Simulation summary

alpha-NiS [P63/mmc] was studied in r²SCAN+D3 (remark: D3 may have made this false; in its own antiferromagnetic order), where its net spin moment equals 0.0 μB/atom.
tetragonal Nb-Ir compound NbIr [P4/mmm] was studied in optB86b-vdW, where its lattice parameter along the a axis equals 2.857 Å and its c-axis length equals 3.875 Å. Measurements on it find a = 2.848, c = 3.863 Å (diffraction).
Within B3LYP, Cu3Au-type Pt3Cr (remark: in its own antiferromagnetic order) is found to have a net spin moment of 0.0 μB/atom. In experiments on it, the saturation moment per atom is 0.545 μB (Cu3Au type, 0 K, ordered state).
Within r²SCAN0, dolomite (CaMgC2O6) is found to have a mean atomic volume of 10 Å³ per atom. Experimentally, it has a volume of 10.72 Å³/atom (diffraction).
Within HSE06, corrected for spin-orbit coupling, Tl3CuNb2Se12 [P21/c] (remark: it relaxed far from the starting structure) is found to have an enthalpy of formation of -0.5 eV/atom.
Within PBE+D3, β-GaLiO2 is found to have a mean atomic volume of 11 Å³ per atom. In the lab, it shows a volume of 10.75 Å³/atom (diffraction).
Within vdW-DF2, monoclinic CrS is found to have a mean atomic volume of 19 Å³ per atom. Experiment gives CrS (P63/mmc) a volume of 14.81 Å³/atom (diffraction).
MnP-type PtGe [Pnma] was studied in r²SCAN-L, where its lattice parameter along the a axis equals 5.834 Å, its b-axis lattice constant equals 3.741 Å and its c-axis length equals 6.157 Å. Experimentally, it has a = 5.75, b = 3.72, c = 6.11 Å (powder, X-ray diffraction, on the paper's own axes).
Within PBE0, tetragonal mercury chloride HgCl [I4/mmm] is found to have a frequency of the highest optical mode at Γ with LO–TO splitting of 301 cm^-1.
orthorhombic SiSe2 [Ibam] was studied in AM05 (remark: it relaxed far from the starting structure), where its enthalpy of formation equals -0.5 eV/atom. As measured, it has a formation enthalpy of -180 kJ/mol (298 K, thermochemical tables).
tetragonal europium iridium silicide EuIr2Si2 [I4/mmm] was studied in BEEF-vdW, where its lattice parameter along the a axis equals 4.130 Å and its c-axis length equals 10.204 Å. As measured, EuIr2Si2 (I4/mmm) has a = 4.084, c = 10.111 Å (300 K, synchrotron powder diffraction).
Within r²SCAN+rVV10, corrected for spin-orbit coupling, orthorhombic cesium cadmium gold sulfide CsCdAuS2 [Cmme] is found to have a calculated Eg (direct) of 2.51 eV.
cubic Laves phase Ir2Gd was studied in vdW-DF2, where its site-resolved spin magnetic moment of Gd equals 6.96 μB.
D024 Ni3Ti was studied in revPBE, where its lattice parameter along the a axis equals 5.140 Å and its c-axis length equals 8.384 Å. As measured, it has a = 5.109, c = 8.299 Å (η (hexagonal)).
cubic ZnSe was studied in rev-vdW-DF2, where its bulk modulus equals 60 GPa. Experiment gives it a bulk modulus of 62.4 GPa (zincblende).
alpha-AuTi was studied in revPBE, where its lattice parameter along the a axis equals 3.369 Å and its c-axis length equals 6.158 Å. As measured, it has a = 3.335, c = 6.028 Å.
Within vdW-DF3-opt2, rhombohedral Sb is found to have a longitudinal sound velocity of 3.41 km/s, a vT of 2.05 km/s and a Debye temperature TD of 204 K. When it is measured, the longitudinal speed of sound is 3.14 km/s (298 K), the transverse speed of sound is 1800 m/s, or 1.8 km/s (295 K) and the Debye temperature is 200 K (0 to 300 K, approximate value).
Na2CdGe2S6 [Cc] (on the r2SCAN structure) was studied in r²SCAN with spin-orbit coupling, where its calculated band gap Eg equals 2.8 eV.
AlB2-type YB2 [P6/mmm] was studied in HSEsol, where its enthalpy of formation equals -0.7 eV/atom.
Within r²SCAN+rVV10, trigonal BiTeI [P3m1] (remark: without LO-TO splitting) is found to have a highest-frequency Γ mode without LO–TO splitting of 153 cm^-1. As measured, it has a highest zone-centre phonon of 150 cm⁻¹ (trigonal layered ambient-pressure phase, single crystal, polarised Raman spectroscopy).
monoclinic thallium chromium selenide TlCr5Se8 [C2/m] was studied in rev-vdW-DF2, where its net spin moment equals 0.2 μB/atom.
Within BLYP, orthorhombic VCuLiO4 (remark: it relaxed far from the starting structure) is found to have a lattice parameter along the a axis of 5.559 Å, a b-axis lattice constant of 5.609 Å and a c-axis length of 11.439 Å. In the lab, it shows a = 5.662, b = 5.809, c = 8.758 Å (diffraction, on the paper's own axes).
Within optB86b-vdW, monoclinic GdNO5H2 [P21] (remark: in its own antiferromagnetic order) is found to have a net spin moment of 0.0 μB/atom.
Within r²SCAN, hexagonal barium manganese oxide BaMnO3 [P63mc] is found to have an enthalpy of formation of -2.6 eV/atom.
hexagonal terbium indium oxide TbInO3 [P63cm] (at the r²SCAN equilibrium geometry) was studied in G0W0 and the Bethe-Salpeter equation, for the lowest exciton, which may be dark or indirect (remark: estimated for the indirect exciton, with the direct one at 3.92 eV; 4f levels left out), where its calculated Eg,opt equals 3.65 eV.
monoclinic potassium silver indium selenide K2AgIn3Se6 [C2/c] (structure relaxed with r2SCAN+rVV10) was studied in HISS, where its calculated band gap Eg equals 2.5 eV.
Within PBE0, calcite-type GaBO3 [R-3c] is found to have a calculated Eg (direct) of 7.01 eV.
Cr3Si-type Mo3Si was studied in OFR2, where its lattice parameter along the a axis equals 4.868 Å. Experiment gives it a = 4.892 Å (A15).
NiWO4 [P2/c] was studied in r²SCAN+D4, where its mean atomic volume equals 11 Å³ per atom. Experiment gives NiWO4 (P2/c) a volume of 10.65 Å³/atom (diffraction).
Within HSEsol, 1T-ZrSe2 [P-3m1] (remark: the highest of several in any direction) is found to have a Γ-point LO phonon wavenumber of 274 cm^-1.
cubic barium zinc tungsten oxide Ba2ZnWO6 [Fm-3m] was studied in GGA-PBEsol, where its mean atomic volume equals 13 Å³ per atom. Experiment gives Ba2ZnWO6 (Fm-3m) a volume of 13.37 Å³/atom (diffraction).
Ga5Gd3O12 garnet was studied in vdW-DF2, where its mean atomic volume equals 13 Å³ per atom. Experiment gives it a volume of 11.87 Å³/atom (diffraction).